compound & symmetry & case & experimental value & theory & result \\
\hline
wurtzite GaN & P63mc & -1.5% biaxial strain in the (11-20) plane & unstrained GaN (P63mc): volume 11.52 Å³/atom (diffraction) & PBE+D3 & V/N 11.5 Å³ per atom \\
AuAsP$_{2}$Se$_{7}$ & C2, No. 5 & - & - & PBEsol & harmonic mean of the directional hole effective masses 0.839 m0 \\
Ti$_{2}$CoAl$_{3}$ & P4mm, No. 99 & at 2.5 gigapascals & - & r2SCAN & D(E) averaged from about 0.2 eV below to about 0.2 eV above E$_{F}$ 0.733 states/eV per atom \\
CdGeSe$_{2}$ & I4/mcm, No. 140 & - & - & LDA & density of states at the Fermi level 0.448 states/eV per atom \\